CaMnAgGe2 in F222 by r2SCAN+rVV10 → mean atomic volume 19.5 Å^3/atom
rhombohedral GdAuSTe in R3̄m by HISS → magnetic moment 1.75 μ_B/atom
orthorhombic CdSO₄ in Cmcm by PET-MAD-S 1.6 (machine-learned potential) → mean atomic volume 12.2 Å^3/atom [observed: CdSO4 (Pmn21): volume 12.12 Å³/atom (diffraction)]
CaZnOS in P63mc by SCAN → theoretical energy gap 3.27 eV [observed: band gap 3.7 eV (experimental value quoted from Sambrook et al. 2007)]
trigonal FeGa₂O₄ in P3̄m1 by r2SCAN+rVV10 → magnetic moment 0.60 μ_B/atom
Lu2In in P63/mmc by SevenNet-l3i5 (machine-learned potential) → lowest optical phonon frequency at Γ (imaginary shown as negative) 37.75 cm^-1
C2HgN2S2 in P21/c by LDA (remark: doubtful: it includes the strain energy of another functional's geometry) → E_form 0.27 eV atom⁻¹ [observed: C2HgN2S2 (thiocyanate, C2/m): formation enthalpy 48 kcal/mol (single crystal)]
orthorhombic TiCuB in Cmcm, -2.25% equibiaxial strain in (001) by PBEsol (remark: without LO-TO splitting) → highest Γ-point phonon frequency 840 cm^-1